Computed values

Compound & Space group & Case & expt. & Method & Result \\
\hline
Cr2WVN4 & P3m1 & - & - & MACE-MPA-0 (machine-learned potential) & stiffness matrix element C44 97.04 GPa; Voigt-Reuss-Hill Poisson ratio ν_VRH 0.310; polycrystalline longitudinal sound velocity 6.824 km s⁻¹; shear sound speed (polycrystalline) 3.581 km s⁻¹; Debye temperature derived from elastic moduli 574.4 K \\
orthorhombic tungsten carbide W2C & Pbcn & +1.6% strain applied along the [001] axis & - & DFT-PBEsol & density of electronic states g(E) within roughly 0.4 eV on either side of the Fermi level 0.472 states/eV per atom; energy difference ΔE with respect to the unstrained lattice 3.941 meV per atom; σ_uniaxial (tensile > 0) 6.635 GPa \\
rhombohedral Al4GaPAs4 & R3m & biaxially strained by +2% in the (0001) plane & - & PET-OMat-S+D3(BJ) (machine-learned potential) & energy difference ΔE with respect to the unstrained lattice 8.856 meV per atom; average in-plane stress (σ_xx + σ_yy)/2 (tensile > 0) 3.106 GPa \\
cubic InN & - & - & InN (P63mc): volume 15.39 Å³/atom (diffraction) & DFT (LDA) & V/N 15.0 Å3/atom \\
tetragonal Gd-Pt-Cd compound GdPt9Cd2 & P4/mbm & - & - & PBE+U & V/N 18.1 Å3/atom \\
Pd & Fm-3m & - & shear modulus 44.1 GPa (polycrystal, 293 K), Young's modulus 115 GPa, C11 222.13 GPa (single crystal, 293 K, ultrasonic), C12 175.2 GPa (280 K) & DFT-PBEsol & N(E_F) 2.407 states/eV per atom; mean Fermi speed 2.715 10⁵ m/s; Hill-averaged shear modulus G_H 53.87 GPa; Young's modulus (Voigt–Reuss–Hill average) 148.6 GPa; stiffness matrix element C11 246.9 GPa; stiffness matrix element C12 184.7 GPa \\
Al6P3As2Sb & C2 & - & - & GLLB-SC & m_e* 0.30 m0 \\
CuIn2Bi2 & I4mm & - & - & DFT (r2SCAN) & density of electronic states g(E) within roughly 0.2 eV on either side of the Fermi level 0.477 states/eV per atom \\